First-principles data

formula	space group	case	functional	result	measured
Mg3BN3	P63/m	(0001) surface, 11.2 Å film	PET-OMat-S (machine-learned potential)	specific surface energy 0.63 J/m^2	-
Pb<sub>4</sub>SnSe<sub>4</sub>Te	Cm, no. 8	-	HSE	calculated minimum direct band gap 0.639 eV	Pb4SnSe4Te (alloy, Fm-3m): band gap 0.14 eV (300 K, handbook value)